Calculated properties

Formula	Space group	Case	measured	Method	Remark	Result
Ge2Si	P21	neutral Ge vacancy defect (v_Ge) (site 4 of 4), 24-atom simulation cell	-	DFT (r2SCAN)	-	mean outward shift of the defect site's first shell of neighbours 0.145 Å; largest shift of a host atom 0.698 Å
4H-metallic silver	-	Ta at a substitutional site (Ta_Ag) (site 2 of 2), substituted fraction x = 1/36	-	r2SCAN+rVV10	-	density of states within about 0.4 eV of the Fermi level 0.338 states/eV per atom
NiVO4	Imma	W replacing vanadium (W_V), substituted fraction x = 1/6	-	EV93	-	net spin moment of the cell 6.928 μB; largest spin moment on one atom 1.033 μB
Ge3Sn3Pb2	C2	-	-	SevenNet-l3i5 (machine-learned potential)	-	shear modulus (Hill average) 7.58 GPa; Young's modulus (Hill average) 21.38 GPa; highest zone-centre vibration of the computed cell 206.1 cm⁻¹; Poisson's ratio (Hill average) 0.410; longitudinal speed of sound in a polycrystal 2.842 km/s; transverse speed of sound in a polycrystal 1.108 km/s
Lu6Al2N	Fm-3m	-	-	N12	-	density of states within about 0.4 eV of the Fermi level 0.741 states/eV per atom
Cd4ZnSeTe4	R3m	(11-20) surface, 4.5 Å film	-	DFT-PBEsol	-	surface energy 0.2 J/m2
Nb2Mo3(10-11) surface	R-3m	film thickness 11.2 Å	-	hybrid DFT (HSE06)	-	work function 3.3 eV
TiTa2Ru5Al2	P4/mmm	Fe replacing Ru (Fe_Ru) (next to 8 Al), 10% Fe-doped	-	v2-sregTM	-	density of states within about 0.4 eV of the Fermi level 0.461 states/eV per atom
Hf2ZrCu5	I4/mmm	-	-	DFT (r2SCAN)	-	density 10.32 g/cm³; mean distance to the nearest neighbour 2.669 Å; lattice constant a 4.577 Å; lattice constant c 23.54 Å; mean distance from Zr to its 9 nearest neighbours 2.787 Å; mean distance from Hf to its 9 nearest neighbours 2.756 Å
trinickel boride(100) surface	Cmcm	film thickness 6.8 Å	-	hybrid DFT (HSE06)	-	work function 4.7 eV
MgMnPt2	P4/mmm	Mo substituting for Mn, 1 in 8	-	DFT-PBEsol	not the ground state	substitution energy 1.5 eV
YZn2Ga2	P4/nmm	neutral Ga vacancy defect (v_Ga) (4-fold site), 30-atom simulation cell, with respect to the elemental phases	-	r2SCAN+D3(BJ)-ATM	-	formation energy 1.3 eV
AuAl	P-6m2	In replacing Al (In_Al), 8.33% In-doped	-	r2SCAN+D4	-	density of states within about 0.4 eV of the Fermi level 0.256 states/eV per atom
Mn4CoPd2Ni	I4/mmm	-	-	WC	-	net magnetic moment 2.3 μB/atom
La2PdIn2(110) surface	C2/m	film thickness 11.2 Å	-	DFT (r2SCAN)	-	work function 2.9 eV
RaB2SnO6	R-3	neutral Ra vacancy defect (v_Ra), 40-atom simulation cell	-	DFT-PBEsol	-	net spin moment of the cell 2 μB; largest spin moment on one atom 0.112 μB
zinc telluride	P42/mnm	-	ZnTe (F-43m): volume 28.22 Å³/atom (diffraction)	bond-order (force field)	-	volume 30 Å³/atom
LaCoAl	Pbcm	Pd replacing Co (Pd_Co), substituted fraction x = 1/8	-	vdW-DF-C09	doubtful: it includes the strain energy of another functional's geometry	substitution energy -1.2 eV
Ba2Au3Sn4Ge	P-4m2	neutral antisite Ge on the Sn sublattice (Ge_Sn) (site 1 of 3), 30-atom simulation cell	-	BEEF-vdW	-	density of states within about 0.4 eV of the Fermi level 0.392 states/eV per atom
Lu4Sn3GeO14	R-3m	-	-	hybrid DFT (HSE06)	-	onset of strong absorption (10 per μm) 6.037 eV; reflectance at 589 nm 10.46 %; refractive index at 589 nm 1.956; extinction coefficient at 589 nm 0.000; refractive index at 193 nm 2.424; extinction coefficient at 193 nm 0.244
IrRh2Ni5	I4/mmm	-	-	DFT (LDA)	-	net magnetic moment 0.4 μB/atom
CaZnP(110) surface	C2/m	film thickness 7.4 Å	-	DFT-PBEsol	-	surface energy 1.1 J/m2
CdHg5Te6	Pm	-	-	rSCAN	-	computed gap between filled and empty levels 0.000 eV
Pd8Au3	-	(100) surface slab, approximately 8 Å thick, {510} in cubic notation, with nickel replacing the outermost palladium	-	hybrid DFT (HSE06)	-	net magnetic moment 0.3 μB/atom